DFT results

formula; symmetry; case; functional; computed energy band gap [eV]; experiment
Mg2Ga2Se5; P-3m1, no. 164; -; HSEsol; 1.34; -
AuCoS2; P63/mmc, no. 194; -; TPSSh; 0.94; -
FrInO2; I-42d, no. 122; uniaxially strained by +2% along [100], zero transverse strain; DD-r2SCANH; 4.19; -
In3PAs2; P3m1, no. 156; lattice parameters set to In3PSb2 values; rev-vdW-DF2; 0.00; unstrained In3PAs2 (alloy, F-43m): band gap = 0.7 eV (0 K, transmission edge and photoluminescence)
Ba2Pt3; P-3m1, no. 164; -; LAK; 0.00; -
CsRbCa2Sb2; P4mm, no. 99; -; HSE06; 2.14; -
SnGe2Si5; Pmm2, no. 25; -2.4% equibiaxial strain in (100); LDA; 0.00; -
Y3Lu3WO12; R3, no. 146; -; HSE06; 4.45; -